DFT results

Task: estimate the PBEsol result for Be2GeLiPb(100) surface (#129) (film 7.9 angstroms in thickness).
Answer: work function 3.8 eV

Task: estimate the PBEsol result for a neutral Al-on-Nb antisite (14-fold site) in AlNb2 (P63/mmc) (36-atom cell).
Answer: mean outward shift of the defect site's first shell of neighbours 0.004 Å and largest shift of a host atom 0.110 Å

Q: What does PBE give for LaLu5Al2O12 (Cm)?
A: The electron effective mass is 0.39 electron masses.

Q: What does PET-OMat-S (machine-learned potential) give for cadmium germanium nitride (CdGeN2) (#156)?
A: The bulk modulus is 113 GPa.

Q: What does PBEsol give for a (110)-oriented film of GeSiW (~12 Å thick, outermost Ge replaced by Pt)?
A: The density of states within about 0.2 eV of the Fermi level is 0.539 states/eV per atom.

When AgGaSe2 (I-42d) is measured, the volume is 24.26 Å³/atom (diffraction).
Q: What does PBE give for chalcopyrite AgGaSe2 (I-42d)?
A: The volume is 26 Å³ per atom.

Task: estimate the PBEsol result for Zn3CdP8 (C222).
Answer: theoretical band gap 0.8 eV

Q: What does PBE+D3(BJ) give for neutral antisite Se on the S sublattice (site 9 of 9) in ordered HfS1.8Se0.2 (#156) (45-atom supercell, referenced to the pure elements)?
A: The formation energy is 0.6 eV.

Task: estimate the PBE result for a 2D sheet of ordered W0.5Mo0.5Se2.
Answer: ionization energy 5.2 eV

When KTaO3 (perovskite, Pm-3m) is measured, the formation enthalpy is -1408 kJ/mol (powder, calorimetry).
Task: estimate the r²SCAN result for potassium metatantalate (KTaO3) (#148).
Answer: formation energy -2.9 eV per atom

Task: estimate the r²SCAN result for Al2As4GaIn3P2 (#5).
Answer: hole mass (harmonic mean over directions) 0.160 m_e

Q: What does rev-vdW-DF2 give for Bi substituting for Te in WHfS2Te2 (P-6m2) (1 in 8)?
A: The density of states within about 0.4 eV of the Fermi level is 0.382 states/eV per atom.